Task: estimate the r2SCAN, of the electrons alone, at long wavelengths result for HfTiO4 (space group P2/c).
Answer: refractive index 2.321 and birefringence 0.136
Experimentally, HfTiO4 (orthorhombic, Pbcn) has a refractive index of 2.08 (film, at 550 nm, as deposited, XPS Hf:Ti 0.48:0.52).

Q: What does r2SCAN, of the electrons alone, at long wavelengths give for monoclinic La₂O(IO₃)(IO₄) (space group Pc)?
A: The refractive index is 2.155 and the birefringence is 0.128.

Q: What does r2SCAN, of the electrons alone, at long wavelengths give for trigonal YBiCu₂S₄ (space group P3m1)?
A: The refractive index is 3.333 and the birefringence is 0.385.

Task: estimate the r2SCAN, of the electrons alone, at long wavelengths result for BiSbO3 (space group P21/m).
Answer: refractive index 2.293 and birefringence 0.311

Q: What does r2SCAN, of the electrons alone, at long wavelengths give for monoclinic barium squarate (space group C2/m)?
A: The refractive index is 1.748 and the birefringence is 0.395.

Q: What does r2SCAN, of the electrons alone, at long wavelengths give for tetragonal Cs₂GaF₅ (space group P4/mmm)?
A: The refractive index is 1.429 and the birefringence is 0.034.

Q: What does r2SCAN, of the electrons alone, at long wavelengths give for tetragonal CdClF (space group P4/nmm)?
A: The refractive index is 1.890 and the birefringence is 0.167.

Q: What does r2SCAN, of the electrons alone, at long wavelengths give for cubic Ca₃Bi₂Ti₃O₁₂ (space group Ia3̄d)?
A: The refractive index is 2.129 and the birefringence is 0.000.

Q: What does r2SCAN, of the electrons alone, at long wavelengths give for hexagonal thallium indium diselenide (space group P6₃/mmc)?
A: The refractive index is 3.260 and the birefringence is 0.463.
Experiment gives TlInSe2 (I4/mcm) a refractive index of 2.99 (at 1150 nm, in the basal plane, Sellmeier fit to earlier ellipsometry data).

Task: estimate the r2SCAN, of the electrons alone result for orthorhombic antimony selenoiodide (space group Pnma).
Answer: refractive index 3.128 and birefringence 0.919

Task: estimate the r2SCAN, of the electrons alone, at long wavelengths result for PbTa2V2O11 (space group R-3m).
Answer: refractive index 2.120 and birefringence 0.094

Task: estimate the r2SCAN, of the electrons alone, at long wavelengths result for P2O5 (space group Fdd2).
Answer: refractive index 1.560 and birefringence 0.045
In the lab, P2O5 (Fdd2) shows a refractive index of 1.589 (orthorhombic, at 589 nm, greatest principal value, metastable phase) and a size of the birefringence of 0.044 (orthorhombic (metastable)).